DFT (LDA) run on Y3Sc5N8 (Cmm2, no. 35), carbon at the nitrogen position (CN) (site 4 of 4), with 12.5% carbon finished: lattice constant a = 6.495 Å, lattice constant b = 9.258 Å, lattice constant c = 6.526 Å, mean distance from the doped site to its 6 nearest neighbours = 2.341 Å, change in volume per atom = 1.407 %
DFT-PBEsol run on Ti6SeS5 (P-6m2), Te substituting for S (site 2 of 3), 5% Te finished: lattice constant a = 3.259 Å, lattice constant c = 19.47 Å, mean distance from the doped site to its 6 nearest neighbours = 2.651 Å, change in volume per atom = 1.998 %
WC run on PtNiGeSi (Pmn21, no. 31), (100) surface plane, slab thickness = 5.4 Å finished: density of states within about 0.2 eV of the Fermi level = 0.570 states/eV per atom
SCAN run on Pd6AlBBi (P-6, no. 174) finished: density of states within about 0.4 eV of the Fermi level = 0.338 states/eV per atom
DFT-PBEsol run on RbBSe3 (P21/c, no. 14), (001) surface plane, slab thickness = 5.9 Å finished: ionization potential = 4.71 eV
DFT-PBE run on L10 MgIn, (110) surface plane, slab thickness = 6.9 Å finished: work function = 3.85 eV
optB86b-vdW run on Td-tungsten diselenide, isolated sheet, thickness 1 layer finished: work function = 5.09 eV [experimental value: WSe2 (P63/mmc): work function 3.95 eV (monolayer, film, UPS)]
PET-MAD-S 1.6 (machine-learned potential) run on ordered CdSe0.5Te0.5 (P3m1, no. 156) finished: volume = 32.0 Å³ per atom
DFT-PBE run on Pt2Pd4GeSi2 (Amm2, no. 38), zinc at the platinum position (ZnPt) (4-fold site), 1 of 8 replaced finished: density of states within about 0.4 eV of the Fermi level = 0.185 states/eV per atom
DFT (LDA) run on CoNi2Si6 (Immm, no. 71) finished: density of states within about 0.4 eV of the Fermi level = 0.194 states/eV per atom
DFT-PBE run on NbVN2 (P3m1) finished: volume = 11.9 Å³ per atom
DFT-PBE run on ScMnAu4 (C2/m), (010) surface, 3.6 Å film finished: mean distance to the nearest neighbour = 2.663 Å, distance between the film's outermost nuclei = 2.689 Å, shortest distance between two atoms = 2.661 Å
DFT-PBEsol run on CdHg2SeTe2 (P3m1), neutral Hg vacancy (next to 1 Se and 3 Te), 24-atom cell (remark: doubtful: the moment doesn't fit the electron count, so bands are partly filled on this k-mesh) finished: net spin moment of the cell = 0.580 μB, largest spin moment on one atom = 0.057 μB
r2SCAN+rVV10 run on GeCrTe3 (R-3, no. 148) finished: mean electron mass = 0.36 electron masses
DFT (LDA) run on MgCd (P3m1), Li substituting for Mg (site 2 of 3), 8.33% Li finished: density of states within about 0.4 eV of the Fermi level = 0.365 states/eV per atom
MACE-MPA-0 (machine-learned potential) run on Si3GeSn2 (Imm2, no. 44) finished: energy of formation = 0.12 eV per atom